Simulation summary

ZrSiC$_2$ [P6$_3$mc]
functional: DFT (LDA)
energy of formation: -0.02 eV per atom

cobalt rhodite [Fd$\bar{3}$m]
functional: DFT-PBEsol
largest spin moment on one atom: 2.202 μB
experimental value: ordered moment 3.11 μB (cubic spinel, for Co, 4 K, neutron powder diffraction)

ordered BaZr$_{0.5}$Ti$_{0.5}$O$_3$ [Pmm2]
functional: WC
remark: doubtful: it includes the strain energy of another functional's geometry
energy relative to the P4/mmm structure: 0.01 meV/atom

wurtzite cadmium selenide [P6$_3$mc]
functional: DFT-r2SCAN
shear modulus (Hill average): 14.87 GPa
Young's modulus (Hill average): 40.69 GPa
elastic constant C11: 72.31 GPa
elastic constant C12: 44.02 GPa
elastic constant C13: 37.13 GPa
experimental value: shear modulus 15.29 GPa (polycrystal, 295 K, from pulse-echo speeds of sound), Young's modulus 50 GPa, C11 74 GPa (hexagonal, class 6mm), C12 45.2 GPa (single crystal, 298 K), C13 39.3 GPa (hexagonal, single crystal, constant electric field)

ordered InP$_{0.25}$As$_{0.25}$Sb$_{0.5}$ [I$\bar{4}$]
functional: DFT (LDA)
energy of formation: -0.13 eV per atom

PbFI, sheet, -1.5% biaxial strain in its plane
functional: DFT-r2SCAN
electron affinity: 4.04 eV

HfSiO4 [Cmmm], on the lattice of TiSiO4
functional: DFT-PBE
mean electronic relative permittivity: 4.246
long-wavelength refractive index (mean over directions): 2.061
experimental value: unstrained HfSiO4 (phase not stated): electronic permittivity 3.8

hexagonal tungsten disilicide [P6$_2$22]
functional: DFT-PBEsol
density: 9.970 g/cm³
mean distance to the nearest neighbour: 2.562 Å
lattice constant a: 4.579 Å
lattice constant c: 6.605 Å
shortest distance from W to another atom: 2.574 Å
experimental value: density 10.12 g/cm³ (CrSi2 type (C40), X-ray density), a = 4.614, c = 6.414 Å (CrSi2 type, hexagonal, 300 K)

CrSi2 [P6422], +2.4% uniaxial strain along [0001]
functional: PET-MAD-S 1.6 (machine-learned potential)
volume: 11.8 Å³ per atom
experimental value: unstrained CrSi2 (P6422): volume 12.02 Å³/atom (diffraction)

ilmenite-type zinc metagermanate
functional: rigid-ion Morse (force field)
volume: 9.7 Å³ per atom

Ta2CN [Pmmm], P4/mmm order
functional: DFT-PBE
density of states within about 0.4 eV of the Fermi level: 0.383 states/eV per atom
energy relative to the Pmmm order: 4.966 meV/atom

cesium calcium bromide [P6$_3$/mmc]
functional: PBE+D3(BJ)
mean electron mass: 0.68 electron masses